Calculations on B6As (R-3m) with HSE06+D3 yield a calculated smallest direct gap of 3.70 eV, a crystallographic density Dx of 3.71 g/cm3 and a ΔE vs. competing phases of -173 meV atom⁻¹. In the lab, B6As (R-3m) shows a density of 3.583 g/cm³ (boron carbide type, rhombohedral, 300 K, X-ray). In the lab, B6As (R-3m) shows a smallest direct gap of 3.46 eV (film, room-temperature spectroscopic ellipsometry).
Calculations on defect chalcopyrite ZnGa2S4 (I-4) with HSE06 yield a calculated smallest direct gap of 3.54 eV.
With HSE06, we obtain for cristobalite-type BAsO4 (I-4) a calculated smallest direct gap of 7.26 eV.
Calculations on Y2O2(SO4) (I-42m) with r2SCAN yield a calculated smallest direct gap of 6.10 eV.